First-principles data

According to r2SCAN, Tl3As (Pm-3m) has a volume of 27.9 Å³/atom. At the r2SCAN level, LaPt2Sn (P6_3/mmc, hexagonal) shows a volume of 22.2 Å³/atom. At the PBEsol level, Lu3O6Sc (R-3, rhombohedral) shows a volume of 13.2 Å³/atom. At the PBE level, B2Be2Ni (Pnnm, orthorhombic) shows a volume of 8.2 Å³/atom. According to PBE, AsCoLi (P4/nmm, tetragonal) has a volume of 14.3 Å³/atom. According to PBEsol, antiperovskite CMgNi3 has a volume of 10.7 Å³/atom. At the r2SCAN+rVV10 level, F8PbZr (P-1, triclinic) shows a volume of 12.0 Å³/atom. At the r2SCAN+rVV10 level, CrI4V (Imma, orthorhombic) shows a volume of 32.4 Å³/atom. At the r2SCAN+U level, Cl6CoPd (R-3, rhombohedral) shows a volume of 21.1 Å³/atom. According to r2SCAN, FO7Ta3 (Imm2, orthorhombic) has a volume of 12.2 Å³/atom. At the PBE level, FeLa2MgO6 (P2_1/c, monoclinic) shows a volume of 12.4 Å³/atom. According to r2SCAN, LaO6SrTcV (P2_1, monoclinic) has a volume of 12.2 Å³/atom. According to r2SCAN, orthorhombic perovskite cesium europium bromide has a volume of 40.4 Å³/atom. Measurements on it find a volume of 40.32 Å³/atom (299 K, diffraction). At the HSEsol level, Al5K4NaTe10 (P1, triclinic) shows a volume of 34.8 Å³/atom. At the r2SCAN+U+rVV10 level, MnHPO4·H2O (Ama2) shows a volume of 9.7 Å³/atom. At the r2SCAN level, B4GdSc (P6/mmm, hexagonal) shows a volume of 11.2 Å³/atom.